* Nb3Te4 in P6_3/m, no. 176: DFT-PBEsol volume 25.3 Å³/atom [observed: volume 25.69 Å³/atom (diffraction)]
* Sn2LaNaO6 in Fm-3m, no. 225, under 5 GPa: SevenNet-0+D3(BJ) (machine-learned potential) volume 12.9 Å³/atom
* rock-salt hafnium mononitride in Fm-3m, no. 225, (001)-plane biaxial strain: -0.5%: LDA+SOC density of states within about 0.2 eV of the Fermi level 0.296 states/eV per atom, mean Fermi velocity 10.86 10⁵ m/s
* simple cubic bismuth: DFT (LDA) density of states within about 0.2 eV of the Fermi level 0.545 states/eV per atom, mean Fermi velocity 17.04 10⁵ m/s
* PbCaF4 in R-3m, no. 166, (0001)-plane biaxial strain: -1%: DFT-PBEsol volume 15.1 Å³/atom
* TaNbC in P3m1, no. 156: DFT-PBE volume 14.1 Å³/atom
* γ-gallium(II) selenide in R3m, no. 160, (0001)-plane biaxial strain: +3%: GW (G0W0@PBE) theoretical smallest direct gap 0.829 eV [observed: unstrained GaSe (R3m): band gap 2.0 eV]
* zinc-blende aluminium phosphide, shear strain of +2.25% between the [110] and [001] directions: GFN1-xTB (tight binding) energy relative to the unstrained cell 1.657 meV/atom, shear stress 1.105 GPa
* ordered Hf0.75Zr0.25Mo2 in R3m, no. 160, (0001)-plane biaxial strain: -0.8%: PET-OMAD-S (machine-learned potential) energy relative to the unstrained cell 1.524 meV/atom, mean in-plane stress, positive in tension -1.759 GPa
* lithium tellurite (Li2TeO3) in C2/c, no. 15, (001)-plane biaxial strain: -2.4%: PBE+D3(BJ) volume 12.5 Å³/atom [observed: unstrained Li2TeO3 (C2/m): volume 27.53 Å³/atom (diffraction)]
* PdPtTe2 in P-3m1, -1.2% uniaxial strain along [1-100]: DFT-PBEsol lattice constant a 4.146 Å, lattice constant c 5.616 Å, density 10.95 g/cm³, mean distance to the nearest neighbour 2.760 Å, shortest distance from Pt to its first shell of neighbours 2.748 Å, longest distance from Pt to its first shell of neighbours 2.808 Å
* SnSSe, two-dimensional (2D) nanosheet, biaxially strained in plane by +6%: DFT-PBE hole mass (harmonic mean over directions) 1.885 m_e, energy relative to the unstrained cell 62.33 meV/atom, mean in-plane stress, positive in tension 3.520 N/m
* ReMoO6 in P4/mbm: DFT-r2SCAN theoretical band gap 0.00 eV
* BiSc2LaO6 in R3, no. 146: r²SCAN+D3(BJ)-ATM elastic constant C13 71.13 GPa, elastic constant C33 160.2 GPa, elastic constant C44 68.17 GPa
* InGaPAs in R3m, on the lattice of InAlPAs: DFT-PBE theoretical band gap 0.00 eV
* caesium antimonide (Cs3Sb) in Fm-3m, no. 225, under 2 GPa: PBE+D3 hole mass (harmonic mean over directions) 0.609 m_e
* scandia (Sc2O3) in R-3c, no. 167: rigid-ion Morse (force field) bulk modulus 208 GPa [observed: Sc2O3 (Ia-3): bulk modulus 154 GPa]
* SnTiBa2O6 in Fm-3m, no. 225, biaxially strained by +1.6% in the (001) plane, cell otherwise fixed: DFT-PBEsol (remark: without LO-TO splitting) highest zone-center phonon 714 cm-1
* Zn2Cd2S3Se in P3m1, no. 156: DFT (LDA) hole mass (harmonic mean over directions) 0.273 m_e
* MoWS2Se2 in P3m1, no. 156, (0001)-plane biaxial strain: +2%: PET-OMat-S+D3(BJ) (machine-learned potential) volume 19.2 Å³/atom
* silver antimony selenide (AgSbSe2) in P3m1, no. 156: HSE06@PBE theoretical smallest direct gap 0.891 eV
* diplatinum silicide (Pt2Si) in I4/mmm, no. 139, under 10 GPa: DFT-r2SCAN volume 14.9 Å³/atom [observed: Pt2Si (I4/mmm) at ambient pressure: volume 15.49 Å³/atom (diffraction)]
* YLuAl2O6 in P-3m1, -2.4% biaxial strain in the (0001) plane: MACE-MPA-0 (machine-learned potential) (remark: without LO-TO splitting) highest zone-center phonon 790 cm-1
* NbHfSe4 in C2/m, no. 12: PBE+D3(BJ) volume 22.2 Å³/atom
* Al2NP in P-6m2, no. 187: DFT (LDA) lowest optical phonon at the zone centre (negative if imaginary) -315.7 cm⁻¹
* MoW2Se6, two-dimensional (2D) nanosheet: GLLB-SC electron effective mass 0.46 m_e
* BC8 carbon: DFT-r2SCAN lowest optical phonon at the zone centre (negative if imaginary) 775.1 cm⁻¹
* Co2PdFe in I4/mmm, no. 139, (001)-plane biaxial strain: +1.2%: DFT-r2SCAN density of states within about 0.2 eV of the Fermi level 0.718 states/eV per atom, mean Fermi velocity 4.004 10⁵ m/s, spin polarisation near the Fermi level -64.17 %, largest spin moment on one atom 3.044 μB, energy relative to the unstrained cell 2.009 meV/atom, mean in-plane stress, positive in tension 2.210 GPa
* ordered Hg0.25Zn0.75S in P3m1, no. 156, (0001)-plane biaxial strain: +0.75%: HSE06@PBE theoretical smallest direct gap 1.768 eV
* Al4Ni3Co in R-3m, no. 166, (0001)-plane biaxial strain: +3%: DFT-PBEsol lattice constant a 4.155 Å, lattice constant c 19.54 Å, density 5.847 g/cm³, mean distance to the nearest neighbour 2.428 Å, shortest distance from Co to its first shell of neighbours 2.436 Å, longest distance from Co to its first shell of neighbours 2.531 Å
* ordered Hf1.5Ti1.5C2 in P3m1, no. 156: DFT (LDA) density of states within about 0.2 eV of the Fermi level 0.408 states/eV per atom
* ZnLi2 in P6/mmm, no. 191: PET-OMat-S (machine-learned potential) formation energy -0.14 eV/atom